First-principles data

crystal  space group  method  volume per atom [Å3/atom]  experimental value
CaFe$_{2}$CmO$_{6}$  P-1, No. 2  r2SCAN+U  11.3  -
TiNa$_{4}$S$_{4}$  P-42$_{1}$c, No. 114  r²SCAN  22.9  -
Fe3Pt2  Fdd2  r²SCAN  13.8  -
Al$_{2}$NiO$_{4}$  Cm, No. 8  r2SCAN+U  9.3  -
Li3TbY2Se6  C2/m  r²SCAN  23.2  -
Hg$_{2}$AgK$_{3}$F$_{9}$  P-3m1, No. 164  r²SCAN  17.7  -
InNaP$_{2}$O$_{7}$  P2$_{1}$/c, No. 14  r²SCAN  12.7  volume = 12.70 Å³/atom (293 K, diffraction)
Nb2WSe2S4  Cm  r2SCAN+rVV10  20.0  -
Fe$_{22}$TiB$_{6}$  Fm-3m, No. 225  r²SCAN  10.5  -
Al$_{5}$Pd$_{6}$Ti  Immm, No. 71  r²SCAN  14.5  -
Ga$_{2}$Pt$_{9}$Hf  P4/mmm, No. 123  r²SCAN  15.3  -
AlZnMg  P-62m, No. 189  r²SCAN  17.5  -
PdLa$_{4}$Ge$_{3}$  Pmm2, No. 25  r²SCAN  27.0  -
MgC$_{2}$O$_{4}$  P2$_{1}$/c, No. 14  r²SCAN  10.1  -
SnLa$_{3}$K$_{3}$S$_{8}$  R-3m, No. 166  r2SCAN+rVV10  29.5  -
NbAgNa$_{2}$Se$_{4}$  I-42m, No. 121  r²SCAN  24.4  -
IrMnSi  P-62m, No. 189  r²SCAN  14.0  -
Pd7Pt3  C2/m  r²SCAN  15.0  -
Hf2Pd  I4/mmm  r²SCAN  19.3  volume = 19.48 Å³/atom (diffraction)
Al$_{2}$CuS$_{4}$  Fd-3m, No. 227  r²SCAN  17.3  -
ordered Hf$_{0.75}$Ti$_{0.25}$V$_{2}$  Cm, No. 8  r²SCAN  16.3  -
RuAmMgSrO$_{6}$  Pc, No. 7  r²SCAN  12.0  -
Ga$_{4}$Rh$_{2}$NiSr  R-3m, No. 166  r²SCAN  17.4  -
Y3CoGa3  C2/m  r²SCAN  21.6  -